Calculated properties

| Crystal | Symmetry | Case | experiment | Theory | Mean atomic volume [Å³ per atom] |
|---|---|---|---|---|---|
| Pt2NiPdSi2 | P-4m2 | - | - | PET-OMat-S (machine-learned potential) | 13.8 |
| GaNaO4Sn | I-4, tetragonal | - | - | DFT-PBEsol | 16.0 |
| BaBr6LaNa | P3, trigonal | - | - | DFT-HSE06 | 31.0 |
| AsMgNaO4 | I-4, tetragonal | P = 10 GPa | - | DFT (LDA) | 12.2 |
| ZnCN2 | I-42d | - | volume 13.16 Å³/atom (293 K, diffraction) | optB88-vdW | 13.4 |
| K2SrSnTe4 | I-42m | -0.75% uniaxial strain along [100] | - | DFT-r2SCAN | 37.0 |
| Hf3Se2 | I4/mmm, tetragonal | +1.5% strain applied along the [110] axis | - | rVV10 | 22.2 |
| ScIr2Ga | Fm-3m | - | - | SevenNet-l3i5 (machine-learned potential) | 15.4 |